Calculated properties

InGaN2(11-20) surface (space group P3m1), 5.0-Å-thick slab
functional: DFT-LDA
calculated band gap: 0.60 eV
experiment: In0.5Ga0.5N (alloy, wurtzite, P63mc): band gap 1.75 eV (film, 295 K, optical absorption)

Zn2TiO4 (space group P4122), Ga substituting for Zn (4-fold site), 1 in 8
functional: LDA+U
calculated gap between filled and empty levels: 0.275 eV

InAlO3 (space group R32)
functional: GGA-PBE
volume: 10.9 Å³ per atom

Mn3Ga(0001) surface (space group P6_3/mmc), 8.1-Å-thick slab
functional: DFT-LDA
work function: 5.06 eV

rutile (titanium(IV) oxide), (0 0 1) slab, 7.4-Å-thick slab
functional: GGA-PBEsol
electron affinity: 4.10 eV
experiment: TiO2 (rutile, P42/mnm): electron affinity 4 eV (single crystal, derived from Au barrier height, assuming effective mass 9 m0, Au Schottky barrier)

HfSiC2(11-20) surface (space group R3m), 6.6-Å-thick slab
functional: r2SCAN meta-GGA
ionization potential: 3.85 eV

CaCl2-type CaBr2 (space group Pnnm), (001) surface, 4.3 Å film
functional: HSE06 hybrid DFT
calculated band gap: 6.03 eV

CdHgS2(11-20) surface (space group R3m), 6.3-Å-thick slab
functional: PET-OMat-S (machine-learned potential)
surface energy: 0.29 J/m²

GaAl2(0 0 1) surface (space group Immm), 13.0-Å-thick slab
functional: r2SCAN meta-GGA
work function: 4.28 eV

SiGe (space group R-3m), Mg replacing Ge, 1 of 14 replaced
functional: optB88-vdW
remark: doubtful: it includes the strain energy of another functional's geometry
substitution energy: 1.28 eV

Ti2NbN3(0 0 1) surface (space group I4/mmm), 6.5-Å-thick slab
functional: PET-OMAD-S (machine-learned potential)
surface energy: 1.34 J/m²

rock-salt CsCl (space group Fm-3m), (001) surface, 6.9 Å film
functional: PBE+D3(BJ)
electron affinity: 0.98 eV

BiSbS2I2 (space group Pmc2_1), ultrathin sheet, 1L nanosheet
functional: PBEsol+D3(BJ)
energy of formation: -0.57 eV per atom

Cs2SnI6 (dicesium tin hexaiodide) (space group Fm-3m)
functional: GGA-PBE
energy of formation: -1.06 eV per atom

Pb2SSe (space group P4/mmm)
functional: DFT-LDA
lattice constant a: 4.212 Å
lattice constant c: 5.953 Å

rhombohedral molybdenum diboride(11-20) surface, 9.1-Å-thick slab
functional: GGA-PBE
work function: 4.85 eV

orthorhombic palladium disulfide, Cl replacing S, 1 of 16 replaced
functional: rVV10
substitution energy: 0.43 eV

ZrTe2 (zirconium(IV) telluride) (space group P-3m1), ultrathin sheet, 2 monolayers
functional: r2SCAN+D3(BJ)+SOC
work function: 4.94 eV

Ti2N2ClBr, neutral Ti vacancy defect (site 2 of 2) in a sheet, 24-atom supercell
functional: GGA-PBE
remark: doubtful
work function: 6.72 eV

Ga2S3 (digallium trisulfide) (space group Imm2), (1 1 0) slab, 13.7-Å-thick slab
functional: HSE06 hybrid DFT
ionization potential: 7.11 eV

CaMgSi (calcium magnesium silicide) (space group Pnma), (0 0 1) slab, 16.5-Å-thick slab
functional: GGA-PBEsol
surface energy: 0.96 J/m²

MnTe2 (manganese ditelluride), (001) thin film, roughly 8 Å in thickness, outermost Mn sites occupied by Sn
functional: GGA-PBE
calculated band gap: 0.00 eV

Al6PAs4Sb (space group P3m1), neutral As vacancy defect (site 3 of 4), 48-atom supercell
functional: GGA-PBE
mean outward shift of the defect site's first shell of neighbours: -0.266 Å
largest shift of a host atom: 0.621 Å

AlAg3 (space group Pm-3m)
functional: GGA-PBE
bulk modulus: 96 GPa

HfSnSiGeO8 (space group Imm2), Bi replacing Sn, 1 of 4 replaced
functional: GGA-PBE
largest spin moment on one atom: 0.208 μB

BiInSb2Te6 (space group Imm2), neutral Te vacancy (site 6 of 6), 30-atom cell, from the pure elements
functional: GGA-PBE
defect formation energy: -0.21 eV

WC-type niobium(III) nitride, C replacing N, 1 of 18 replaced
functional: GGA-PBEsol
substitution energy: 1.93 eV

HfWC (space group P3m1)
functional: r2SCAN meta-GGA
lattice constant a: 3.111 Å
lattice constant c: 5.005 Å
density: 14.82 g/cm³
mean distance to the nearest neighbour: 2.185 Å
shortest distance between two atoms: 2.155 Å

α-quartz silicon(IV) oxide(0001) surface (space group P3_121), 9.1-Å-thick slab
functional: DFT-LDA
ionization potential: 8.38 eV
experiment: SiO2 (amorphous): ionisation energy 9.4 eV

TaNbO5 (space group Pmc21), Hf substituting for Ta, 1 in 4
functional: BLYP
remark: doubtful: it includes the strain energy of another functional's geometry
substitution energy: 0.64 eV

W3Mo5N8 (space group Cm)
functional: r2SCAN meta-GGA
density of states within about 0.4 eV of the Fermi level: 0.344 states/eV per atom

In3As2P (space group Cmc21)
functional: GFN1-xTB (tight binding)
volume: 27.5 Å³ per atom